Li2Ni12P7 (P-6): calculated and measured properties

Volume
- calculated, r²SCAN+rVV10: 11.47 Å³/atom
- calculated, r²SCAN: 11.57 Å³/atom
- experiment: 12.07 Å³/atom (diffraction)